First-principles data

Task: estimate the PBEsol result for α-cristobalite silicon(IV) oxide (P4<sub>1</sub>2<sub>1</sub>2, #92) (ε_[001] = +3%, uniaxial).
Answer: theoretical energy band gap 5.6 eV
When unstrained SiO2 (phase not stated) is measured, the band gap is 8.8 eV.

Task: estimate the rVV10 result for Tl<sub>2</sub>In<sub>3</sub>Cl<sub>2</sub>Br<sub>3</sub> (Cm, #8) (remark: doubtful: it includes the strain energy of another functional's geometry).
Answer: mixing energy relative to Tl<sub>5</sub>Cl<sub>2</sub>Br<sub>3</sub> and In<sub>5</sub>Cl<sub>2</sub>Br<sub>3</sub> in the C2/m structure 0.281 meV atom⁻¹

Q: What does PET-OMat-S (machine-learned potential) give for Pb<sub>3</sub>ZnSe<sub>4</sub> (Amm2, #38)?
A: The atomic volume is 30 Å^3/atom.

Task: estimate the PBEsol result for Ti<sub>2</sub>HfCN<sub>2</sub> (I4/mmm, #139) (remark: without LO-TO splitting).
Answer: maximum zone-center phonon frequency (no LO-TO splitting) 654 cm-1

Q: What does HSE06 give for ZrAuAl<sub>2</sub> (P4/mmm, #123)?
A: The single-crystal elastic constant C13 is 85.04 GPa, the single-crystal elastic constant C33 is 192.0 GPa, the single-crystal elastic constant C44 is 77.60 GPa, the Poisson's ratio (Hill) is 0.270, the isotropic aggregate V<sub>P</sub> is 5.144 km/s and the S-wave velocity of the polycrystalline material is 2.889 km/s.

Task: estimate the LDA result for PdCd<sub>2</sub> (I4/mcm, #140).
Answer: average DOS within approximately ±0.4 eV of the Fermi level 0.304 states/eV per atom

Task: estimate the PBEsol result for Al<sub>6</sub>N<sub>3</sub>PAs<sub>2</sub> (P31m, #157).
Answer: single-crystal elastic constant C33 231.6 GPa, single-crystal elastic constant C44 44.00 GPa, Poisson's ratio (Hill) 0.307, Vickers hardness H<sub>V</sub> from an empirical formula 7.219 GPa, isotropic aggregate V<sub>P</sub> 7.089 km/s and S-wave velocity of the polycrystalline material 3.738 km/s

Q: What does LDA give for In<sub>4</sub>N<sub>3</sub>P (I-42m, #121)?
A: The theoretical energy band gap is 0.0 eV.

Q: What does PET-OMat-S (machine-learned potential) give for AgSbS (C2/m, #12)?
A: The ΔE<sub>f</sub> is 0.0 eV per atom.

Task: estimate the PBEsol+U result for Cs2VMnF6 (Fm-3m) (remark: doubtful).
Answer: hole effective mass (harmonic mean over directions) 9.333 m₀

Q: What does PBEsol+U give for cubic BaFeO<sub>3</sub>?
A: The wavenumber of the lowest-lying optical phonon at the Brillouin zone centre (negative if imaginary) is 171.3 cm-1.

Task: estimate the PBEsol result for scheelite-type ScVO4 (I41/a).
Answer: atomic volume 10 Å^3/atom
Experiment gives ScVO4 (I41/amd) a volume of 11.72 Å³/atom (diffraction).

Task: estimate the r²SCAN+D3(BJ)-ATM result for Ba2La2O2S3 (C2/m).
Answer: ε<sub>∞</sub> (isotropic average) 4.582 and static refractive index n(0) averaged over directions 2.141

Task: estimate the PBEsol result for SrCO3 (Imm2).
Answer: static dielectric constant ε<sub>0</sub> 8
In the lab, SrCO3 (strontianite, Pnma) shows a static permittivity of 8.85 (at 167 kHz).

Q: What does LAK give for Mg<sub>2</sub>PbSiSb<sub>4</sub> (I-4, #82) (biaxial ε<sub>∥</sub> = -0.8%, (001) plane)?
A: The theoretical E<sub>g</sub> (direct) is 0.692 eV.

Q: What does MACE-MPA-0 (machine-learned potential) give for ordered Mg<sub>0.25</sub>Hg<sub>0.75</sub>S (I-42m, #121)?
A: The shear modulus (VRH average) is 16.40 GPa, the Young's modulus (Voigt–Reuss–Hill average) is 44.31 GPa, the single-crystal elastic constant C11 is 60.27 GPa, the single-crystal elastic constant C12 is 43.90 GPa, the single-crystal elastic constant C13 is 44.07 GPa and the single-crystal elastic constant C33 is 62.25 GPa.

Task: estimate the HSE06 result for beta-Ti<sub>3</sub>Au.
Answer: ΔE<sub>f</sub> -0.4 eV per atom

Task: estimate the HSE06 result for TiSn<sub>3</sub>S<sub>5</sub>Se<sub>3</sub> (P3m1, #156) (remark: doubtful: it includes the strain energy of another functional's geometry).
Answer: ΔE<sub>f</sub> -0.6 eV per atom

Task: estimate the PBEsol result for pyrite-type platinum dinitride (biaxial ε<sub>∥</sub> = +2.4%, (001) plane) (remark: doubtful).
Answer: static dielectric constant ε<sub>0</sub> 23

Q: What does r²SCAN give for CsSr2O6I (R3)?
A: The atomic volume is 18 Å^3/atom.

Q: What does r²SCAN give for IrN2 (P21/c)?
A: The atomic volume is 9 Å^3/atom.

Task: estimate the B3LYP result for In<sub>2</sub>C<sub>3</sub>N<sub>6</sub> (C2/m, #12) (ε_[100] = +3%, uniaxial).
Answer: theoretical E<sub>g</sub> (direct) 3.105 eV

Q: What does HSE06 give for RbNaZnS<sub>2</sub> (C2/c, #15) (shear strain of +5.4% between the [010] and [100] directions)?
A: The theoretical E<sub>g</sub> (direct) is 3.388 eV.

Q: What does optB86b-vdW give for LiTa<sub>3</sub>O<sub>8</sub> (Cm, #8)?
A: The m<sub>e</sub>* is 2.22 m₀.

Task: estimate the HSE06 result for aluminium monoxycarbide (Al<sub>2</sub>CO) (R-3m, #166).
Answer: theoretical energy band gap 1.8 eV

Task: estimate the r²SCAN result for PbSnSeTe (P2/m, #10).
Answer: average nearest-neighbor distance around Se (CN = 6) 3.072 angstrom

Q: What does r²SCAN give for Ba<sub>2</sub>MgCdZn<sub>2</sub>Se<sub>6</sub> (C2/m, #12) (biaxial ε<sub>∥</sub> = +0.8%, (010) plane)?
A: The distance from Zn to its farthest first-shell neighbor is 2.510 angstrom and the ε<sub>⊥</sub> (normal to the (010) plane) is -0.460 %.

Q: What does PBEsol give for ordered Zr<sub>0.5</sub>Ti<sub>0.5</sub>Au<sub>4</sub> (P4/m, #83) (remark: without LO-TO splitting)?
A: The maximum zone-center phonon frequency (no LO-TO splitting) is 209 cm-1.

Task: estimate the AM05 result for Rb2SnF2Cl4 (C2/m).
Answer: m<sub>e</sub>* 0.80 m₀

Q: What does HSE06 give for BeZn<sub>3</sub>SeTe<sub>3</sub> (Pmm2, #25)?
A: The theoretical E<sub>g</sub> (direct) is 2.271 eV.

Q: What does PBEsol+U+SOC give for Nd3SrN (Pm-3m)?
A: The net magnetic moment μ is 2.1 μ_B/atom.

Task: estimate the HSE06 result for Cr3Ge (Pm-3n) (-3% biaxial strain in the (001) plane).
Answer: atomic volume 11 Å^3/atom